DFT results

Al2GaIn3Sb6 (space group #6)
functional: HSE06 hybrid DFT
V/N: 32.0 Å³/atom

Pd5Pt4 (space group #139), at p = 4 GPa
functional: r2SCAN meta-GGA
V/N: 15.0 Å³/atom

PtNi3Rh4Ge4 (space group #215), at p = 6 GPa
functional: PET-OMAD-S (machine-learned potential)
V/N: 14.1 Å³/atom

MoNi3 (space group Pmmn), +1.6% biaxial strain in the (001) plane
functional: HSEsol
V/N: 11.3 Å³/atom
experimental value: unstrained MoNi3 (Pmmn): volume 11.90 Å³/atom (diffraction)

Ti2Ir (space group Fd-3m), +1.2% biaxial strain in the (111) plane
functional: PET-OMAD-S (machine-learned potential)
V/N: 16.2 Å³/atom

SiSn (space group #156)
functional: HSE06 hybrid DFT
V/N: 27.1 Å³/atom

C6H16ClIN2Zn (space group C2/c), at 1 GPa
functional: rVV10
V/N: 9.8 Å³/atom
experimental value: C6H16ClIN2Zn (C2/c) at ambient pressure: volume 10.90 Å³/atom (100 K, diffraction)

SnTaO3 (space group C2)
functional: PET-OMat-S (machine-learned potential)
V/N: 17.4 Å³/atom
experimental value: SnTaO3 (Pm-3m): volume 11.68 Å³/atom (diffraction)